With r2SCAN+U, we obtain for Ruddlesden-Popper Sr$_3$Cr$_2$O$_7$ a bulk modulus B$_0$ of 149 GPa.
Calculations on Hf3ZrN in Cm with r2SCAN meta-GGA yield a bulk modulus B$_0$ of 140 GPa.
Calculations on Bi3Ni4ScO12 in P1 with r2SCAN+U+rVV10 yield a bulk modulus B$_0$ of 153 GPa.
Calculations on Fe$_3$Al$_2$Si$_3$ in No. 2 with r2SCAN+rVV10 yield a bulk modulus B$_0$ of 190 GPa. When Fe3Al2Si3 (P-1) is measured, the bulk modulus is 152 GPa (polycrystal, 98% dense, ultrasonic sound velocities).
Calculations on chalcopyrite cadmium germanium diphosphide with r2SCAN+rVV10 yield a bulk modulus B$_0$ of 77 GPa.
Calculations on CuNbO$_3$ in No. 12 with r2SCAN meta-GGA yield a bulk modulus B$_0$ of 52 GPa.
With r2SCAN+U, we obtain for MgV$_4$O$_{10}$ in No. 2 a bulk modulus B$_0$ of 106 GPa.
With r2SCAN+rVV10, we obtain for BiCu$_3$Se$_4$ in No. 121 a bulk modulus B$_0$ of 67 GPa.
Calculations on HoNiSi$_2$ in No. 63 with r2SCAN meta-GGA yield a bulk modulus B$_0$ of 135 GPa.
With r2SCAN meta-GGA, we obtain for Y15Au16Sb in Fm-3m a bulk modulus B$_0$ of 91 GPa.
With r2SCAN meta-GGA, we obtain for BaHf$_3$N$_4$ in No. 194 a bulk modulus B$_0$ of 193 GPa.
With r2SCAN meta-GGA, we obtain for BaPb$_4$Zr$_5$O$_{15}$ in No. 8 a bulk modulus B$_0$ of 134 GPa.